DFT results

orthorhombic Pt₄EuGe₂ [Cmmm]
functional: DFT-r2SCAN
density: 14.32 g/cm³
cohesive energy: 5.32 eV/atom
states at Fermi level: 0.70 per eV per atom

cubic IrLiRb₂F₆ [Fm-3m]
functional: DFT-r2SCAN
formation energy: -2.56 eV per atom

tetragonal RbBr₃ (rubidium tribromide) [P4/mmm]
functional: r2SCAN+rVV10
density: 3.33 g/cm³
energy above competing phases: 77 meV/atom
cohesive energy: 2.30 eV/atom

trigonal MnS₂ (manganese disulfide) [P-3m1]
functional: DFT-HSE06
calculated band gap: 0.23 eV
experimental value: MnS2 (Pa-3): band gap 2.0 eV (approximate value quoted from Zhou et al.)

rhombohedral Nb₂Na₃O₄ [R-3m]
functional: DFT-r2SCAN
density: 4.69 g/cm³
energy above competing phases: 58 meV/atom
cohesive energy: 5.19 eV/atom
states at Fermi level: 0.04 per eV per atom

tetragonal VP₂O₆ [I-42d]
functional: r2SCAN+U
density: 2.61 g/cm³

rhombohedral CrRbO₂ [R-3m]
functional: DFT-HSE06
calculated least direct gap: 4.31 eV

rhombohedral NiLaO₃
functional: DFT-r2SCAN
largest atomic moment: 0.98 μB
magnetisation: 0.21 T
size of the spin polarisation at Fermi level: 100 %
lead of parallel spins over the best other order: 13 meV per magnetic atom

KAlH4 [Cmcm]
functional: DFT-r2SCAN
density: 1.10 g/cm³
energy above competing phases: 19 meV/atom
cohesive energy: 2.55 eV/atom
experimental value: KAlH4 (phase not stated): density 1.28 g/cm³ (experimental density, tetragonal)

monoclinic Li₃SbO₄ (lithium orthoantimonate) [C2/c]
functional: DFT-r2SCAN
bulk modulus: 97 GPa

Co3NiSi2 [P21/m]
functional: DFT-r2SCAN
net magnetic moment: 0.37 μB per atom

cubic ULuBa₂O₆ [Fm-3m]
functional: DFT-r2SCAN
calculated band gap: 2.01 eV

orthorhombic AgFe₂O₆As [Fdd2]
functional: DFT-PBE
largest atomic moment: 3.27 μB
magnetisation: 0.00 T
lead of parallel spins over the best other order: -417 meV per magnetic atom

triclinic TaReO₁₀P₂ [P-1]
functional: DFT-r2SCAN
density: 5.64 g/cm³
energy above competing phases: 44 meV/atom
cohesive energy: 5.98 eV/atom

Ta2O4TeI [Cm]
functional: DFT-HSE06
calculated band gap: 0.00 eV

orthorhombic ZnGdCsTe₃ [Cmcm]
functional: DFT-r2SCAN
net magnetic moment: 0.00 μB per atom

hexagonal NiUAs [P6₃/mmc]
functional: DFT-r2SCAN
volume: 18.6 Å³ per atom

P4S10 [R-3]
functional: r2SCAN+D4
net magnetic moment: 0.00 μB per atom

CrB-type scandium monosilicide
functional: DFT-r2SCAN
formation energy: -0.87 eV per atom

rhombohedral V₂Ni₂Sr₄O₁₁ [R-3m]
functional: r2SCAN+U
net magnetic moment: 0.00 μB per atom

tetragonal Fe₂EuP₂ [I4/mmm]
functional: PBEsol with Hubbard-I f levels
calculated gap in the Hubbard-I limit, where it is zero or a 4f level sets it: 0.0 eV

monoclinic AuRbSe₃ [C2/c]
functional: r2SCAN+rVV10
density: 5.83 g/cm³
energy above competing phases: 33 meV/atom
cohesive energy: 3.07 eV/atom

monoclinic CuLaSe₂ [P2₁/c]
functional: DFT-HSE06
calculated band gap: 1.72 eV

orthorhombic Ir₂CoFe [Pmma]
functional: DFT-r2SCAN
formation energy: -0.07 eV per atom

orthorhombic Ba₄CaCu₂O₉C [Amm2]
functional: DFT-r2SCAN
volume: 16.0 Å³ per atom

tetragonal BeO (beryllium oxide) [P4₂/mnm]
functional: DFT-r2SCAN
density: 2.92 g/cm³
energy above competing phases: 15 meV/atom
cohesive energy: 6.28 eV/atom
experimental value: density 2.69 g/cm³ (rutile, high-temperature form, above about 2050 C); BeO (P63mc): cohesive energy 1183.1 kJ/mol (298 K, enthalpy of atomisation at 298.15 K)

rhombohedral Tl₂CaC₂O₆ [R-3m]
functional: optB86b-vdW
density: 5.79 g/cm³
energy above competing phases: -5 meV/atom

hexagonal Al₉Ni₂Hf₄Sc₄ [P-6m2]
functional: DFT-r2SCAN
largest atomic moment: 0.31 μB
magnetisation: 0.00 T
size of the spin polarisation at Fermi level: 0.0 %
lead of parallel spins over the best other order: -15 meV per magnetic atom

tetragonal LiZnPS₄ (lithium zinc thiophosphate) [P-42c], start: r²SCAN
functional: GW (G₀W₀@r2SCAN)
calculated band gap: 4.47 eV
experimental value: LiZnPS4 (I-4): band gap 3.38 eV (powder, optical gap)

cubic Ru₄Co₃KO₁₂ [Im-3]
functional: DFT-r2SCAN
volume: 10.2 Å³ per atom

rhombohedral ZnCu₃Li₂ [R-3m]
functional: DFT-r2SCAN
formation energy: -0.11 eV per atom

monoclinic KClO3 [P21/m]
functional: DD-r2SCANH
excess of the least direct gap over the band gap by DD-r2SCANH: 0.01 eV